First-principles data

Pd₂Cu₃ [C2/m, monoclinic] | AM05 | volume: 12.6 Å³/atom
cubic ZnO₂ | BLYP | volume: 10.5 Å³/atom
HfV₂O₄ [I4₁/amd, tetragonal] | PET-OMat-S (machine-learned potential) | volume: 11.0 Å³/atom
InVO4 [I41/amd] | B3LYP+SOC | volume: 12.5 Å³/atom; vs experiment: InVO4 (Cmcm): volume = 13.53 Å³/atom (diffraction)
NbSe2 [P42/mnm], at 2.5 GPa | GGA-PBEsol | volume: 22.2 Å³/atom; vs experiment: NbSe2 (P-6m2) at ambient pressure: volume = 22.24 Å³/atom (diffraction)
CaZnOS [P6₃mc, hexagonal], +0.75% uniaxial strain along [11-20] | r²SCAN+D3(BJ) | volume: 17.0 Å³/atom
TaNiSi [F-43m], -1% biaxial strain in the (001) plane | HSE06 | volume: 14.7 Å³/atom
HfAuAl [P6₃/mmc, hexagonal] | SevenNet-l3i5 (machine-learned potential) | volume: 18.2 Å³/atom
orthorhombic SnSe [Pnma, orthorhombic], -1.6% uniaxial strain along [100] | LDA | volume: 25.5 Å³/atom; vs experiment: unstrained SnSe (Fm-3m): volume = 27.27 Å³/atom (diffraction)
HgPbSe [P3m1, trigonal] | GGA-PBEsol | volume: 28.3 Å³/atom
LiSe [P-1, triclinic] | HSE06 | volume: 21.1 Å³/atom
BeCu2Cl4 [I-42m] | GFN1-xTB (tight binding) | volume: 21.5 Å³/atom
zincblende ZnSe | Stillinger-Weber (force field) | volume: 22.8 Å³/atom; vs experiment: volume = 22.55 Å³/atom (diffraction)
HfRu₂B₂ [I4/mmm, tetragonal] | HISS+SOC (remark: doubtful: this method may have relaxed the cell to another structure than the given one) | volume: 12.6 Å³/atom
Ti₂AlAg [P4/mmm, tetragonal] | HSE12 | volume: 16.4 Å³/atom
CuAgMnSbS₄ [I-4, tetragonal] | HSE06 | volume: 22.8 Å³/atom